* Hf5MnBi2 (#140): DFT (PBE) volume 22.0 Å³/atom
* Hg3SSeTe (#156): Stillinger-Weber (force field) volume 28.7 Å³/atom
* wurtzite indium monoarsenide: PET-OMat-S+D3(BJ) (machine-learned potential) volume 28.6 Å³/atom [measured: InAs (F-43m): volume = 27.79 Å³/atom (diffraction)]
* Mg2TlIn (#216): rSCAN volume 24.9 Å³/atom
* LiAuSb (#129): DFT (r2SCAN) volume 22.5 Å³/atom
* ThRh2Si2 (#139), +2.4% (100) biaxial strain: DFT (PBEsol) volume 17.2 Å³/atom
* GeSi2O6 (C222), -1% uniaxial strain along [100]: rigid-ion Morse (force field) volume 14.8 Å³/atom
* CoAl4 (#68): DFT (PBEsol) volume 16.2 Å³/atom